r2SCAN predicts that Cu2HgSnSeS3 in Cm, no. 8 has a formation energy of -0.37 eV/atom. r2SCAN+rVV10 predicts that Sb2P3Te9 in P21/c, no. 14 has a formation energy of 0.05 eV/atom. HSE06 predicts that ErInO3 in P63cm has a formation energy of -2.70 eV/atom. r2SCAN predicts that Zn3Sb2 in P-4m2, no. 115 has a formation energy of -0.01 eV/atom. Experiment gives Zn3Sb2 (phase not stated) a formation enthalpy of -30.5 kJ/mol (298 K). r2SCAN+rVV10 predicts that La2Te in Pnma, no. 62 has a formation energy of -1.14 eV/atom. r2SCAN+rVV10 predicts that Sb3OTe3 in P63/m, no. 176 has a formation energy of -0.29 eV/atom. r2SCAN gives TbGa3(BO3)4 in R32, no. 155 a formation energy of -2.60 eV/atom. r2SCAN predicts that TiRhAs in Pnma, no. 62 has a formation energy of -0.96 eV/atom. r2SCAN gives ZrTa2B4 in Immm a formation energy of -0.93 eV/atom. r2SCAN+rVV10 predicts that BiOS in I4/mmm, no. 139 has a formation energy of -0.92 eV/atom. r2SCAN gives InAl3N4 in Cm, no. 8 a formation energy of -1.16 eV/atom. r2SCAN predicts that wurtzite GaAs in P63mc has a formation energy of -0.44 eV/atom. When GaAs (F-43m) is measured, the formation enthalpy is -71 kJ/mol (298 K). HSE06 gives Sr3Ta6Si4O26 in P-62m, no. 189 a formation energy of -3.06 eV/atom. r2SCAN gives half-Heusler MnNiSb in F-43m a formation energy of -0.38 eV/atom. HSE06 gives La7Nb3W4O30 in R3, no. 146 a formation energy of -3.01 eV/atom. r2SCAN+U predicts that alpha-quartz BeF2 in P3121, no. 152 has a formation energy of -3.52 eV/atom. Measurements on it find a formation enthalpy of -1027 kJ/mol (298 K, Kubaschewski thermochemical tables).